DFT results

NbAs2 (space group C2/m), +1.5% biaxial strain in the (001) plane / PET-OMat-S+D3(BJ) (machine-learned potential) / mean atomic volume 18 Å3/atom [experiment: unstrained NbAs2 (C2/m): volume 18.01 Å³/atom (295 K, diffraction)]
rock-salt magnesium selenide / HSE03 / mean atomic volume 20 Å3/atom
Ni2LiGe (space group Immm) / DFT (PBEsol) / calculated VBM–CBM gap 0.0 eV
HgTa3 (space group Pm-3n) / DFT (PBEsol) / mean atomic volume 18 Å3/atom